Formula, Symmetry, System, Functional, Theoretical E_g [eV], experiment
In2Al3P2Sb3, "R3m, #160", -, mBEEF, 0.25, -
Sn2Pb2SeTe3, "R3m, #160", -, hybrid DFT (HSE06), 0.52, -
V3CuN, "Pm-3m, #221", using the Co3CuN cell parameters, PBEsol+SOC, 0.00, -
PtCoO2, R-3m, +1.2% biaxial strain in the (0001) plane, hybrid DFT (HSE06), 0.00, "unstrained PtCoO2 (delafossite 3R, R-3m): band gap = 0 eV (metallic, no gap)"
PbZn3Se2Te2, "Cm, #8", -, hybrid DFT (HSE06), 1.57, -
HgGaBr4, P-1, at 6 GPa, rVV10, 2.02, -
Mg2SiO4, "P-3m1, #164", "+3% (0001) biaxial strain, out-of-plane dimension fixed", hybrid DFT (HSE06), 6.25, "unstrained Mg2SiO4 (forsterite, Pnma): optical gap = 7.5 eV (single crystal, onset of absorption, possibly excitonic, band gap may be higher, optical transmission)"
Be2Pb2P3Sb, C2, -, TASK, 0.00, -
MgGaAlO4, "R3m, #160", using the MgInAlO4 cell parameters, GW (G0W0 from r2SCAN), 4.40, -
Be3CdTe4, "Cm, #8", -, RS-DDH, 2.60, -
HfPd6Zn, P4/mmm, -, hybrid DFT (HSE06), 0.00, -
KGaH4, "F-43m, #216", -, hybrid DFT (HSE06), 5.85, -
Bi5SbWO12, "P1, #1", "+4.5% (010) biaxial strain, out-of-plane dimension fixed", DFT (PBEsol), 2.30, -
Zn6GeO8, Fm-3m, -, DFT (r2SCAN), 1.96, -
Sc3Cu2Sn3, P-62m, -, AM05, 0.00, -
Cu3NbSe3Te, R3m, -, PBEsol+DMFT, 1.17, -
Sc2AlN3, "I4/mmm, #139", under 3 GPa, optB88-vdW, 0.27, -
CsH2N, "Cm, #8", "(100) biaxial strain, ε = +2%", DFT (r2SCAN), 2.40, -
AlVO4, "F-43m, #216", "(001) biaxial strain, ε = +1%", hybrid DFT (HSE06), 5.01, -
NaLiZrF6, P312, -, DFT (r2SCAN), 7.63, -
InGaAl2P4, "Cm, #8", "(001) biaxial strain, ε = -4.5%", hybrid DFT (HSE06), 1.67, -
Mg2TiAl, "P4/mmm, #123", using the Mg2TiSn cell parameters, DFT (LDA), 0.00, -
ZnPtO3, "R3c, #161", -, B3PW91, 2.64, -
RbKPdBr4, Pmmm, at 3 GPa, r2SCANh, 2.16, -